According to GGA-PBE, Ba2PCl [R-3m] (+1.5% uniaxial strain along [1-100]) (remark: without LO-TO splitting) has a highest zone-center phonon of 220 cm-1.

Measurements on SnO2 (P42/mnm) find a highest zone-centre phonon of 781 cm⁻¹ (Raman). At the r²SCAN level, fluorite-type SnO2 [Fm-3m] (remark: without LO-TO splitting) shows a highest zone-center phonon of 542 cm-1.

At the PBE+D3(BJ) level, GeSSe [P3m1] (remark: without LO-TO splitting) shows a highest zone-center phonon of 353 cm-1.

At the GGA-PBEsol level, magnesium nickel oxide (MgNiO2) [R-3m] (remark: without LO-TO splitting) shows a highest zone-center phonon of 531 cm-1.

According to GGA-PBEsol, strontium aluminum silicide (SrAl2Si2) [P-3m1] (+2% uniaxial strain along [0001], other dimensions held) (remark: without LO-TO splitting) has a highest zone-center phonon of 365 cm-1.

According to WC, MgZnSeTe [Pmm2] (+1% biaxial strain in the (001) plane) (remark: without LO-TO splitting) has a highest zone-center phonon of 275 cm-1.

As measured, MoSSe (Janus 2H-type monolayer, P3m1) has a highest zone-centre phonon of 444 cm⁻¹ (monolayer, 10 K, Raman). At the PBE+D3(BJ) level, 3R-MoSSe (-2% biaxial strain in the (0001) plane) (remark: without LO-TO splitting) shows a highest zone-center phonon of 445 cm-1.

According to r2SCAN+D3(BJ), Hf2ZrS6 [P-3m1] (+1.5% uniaxial strain along [1-100], other dimensions held) (remark: without LO-TO splitting) has a highest zone-center phonon of 349 cm-1.

According to MACE-MPA-0 (machine-learned potential), tungsten oxide (WO3) [P-421m] (+1.5% uniaxial strain along [110]) (remark: doubtful; without LO-TO splitting) has a highest zone-center phonon of 968 cm-1.

At the LDA level, sinoite (Si2N2O) (+2.4% uniaxial strain along [100], other dimensions held) (remark: without LO-TO splitting) shows a highest zone-center phonon of 1038 cm-1.

Measurements on unstrained MoP (P-6m2) find a highest zone-centre phonon of 409 cm⁻¹ (single crystal, Raman at room temperature). At the GGA-PBE level, molybdenum phosphide (MoP) [P-6m2] (-3% uniaxial strain along [11-20], other dimensions held) (remark: without LO-TO splitting) shows a highest zone-center phonon of 414 cm-1.

At the EAM (force field) level, hcp Ag (+3% biaxial strain in the (0001) plane, other dimensions held) (remark: without LO-TO splitting) shows a highest zone-center phonon of 153 cm-1.

According to LDA, platinum lithium silicide (PtLiSi) [F-43m] (remark: without LO-TO splitting) has a highest zone-center phonon of 437 cm-1.

According to Stillinger-Weber (force field), Zn4Te3S [Cm] (remark: without LO-TO splitting) has a highest zone-center phonon of 406 cm-1.

In the lab, unstrained NbAs (non-centrosymmetric body-centred tetragonal (NbAs type), I41md) shows a highest zone-centre phonon of 268.2 cm⁻¹ (single crystal, 300 K, polarized micro-Raman). At the GGA-PBEsol level, NbAs [I41md] (on the lattice of NbP) (remark: without LO-TO splitting) shows a highest zone-center phonon of 314 cm-1.

According to MACE-MPA-0 (machine-learned potential), WC-type VN (remark: without LO-TO splitting) has a highest zone-center phonon of 353 cm-1.